As measured, SrGe2 (P-3m1) has a = 4.104, c = 5.165 Å (diffraction). When strontium digermanide [#164] is calculated with vdW-DF-cx, the lattice parameter a is 4.118 Å and the c-axis lattice parameter is 5.076 Å.